{"formula": "TiO2", "sg": "Fd-3m", "case": "+2.4% biaxial strain parallel to (001)", "xc": "LAK", "E_strain [meV per atom]": 6.400, "mean in-plane normal stress in the tension-positive convention [GPa]": 1.650}
{"formula": "MoNbSe4", "sg": "P-6m2", "xc": "PBE+D3(BJ)", "formation energy per atom [eV per atom]": -0.76}
{"formula": "Ga2AlBN4", "sg": "P3m1", "xc": "HSE06@PBE", "calculated VBM–CBM gap [eV]": 4.30}
{"formula": "NaCl-type SnSe", "experimental value": "SnSe (Pnma): bulk modulus = 31 GPa (isothermal)", "xc": "r2SCAN", "incompressibility [GPa]": 54}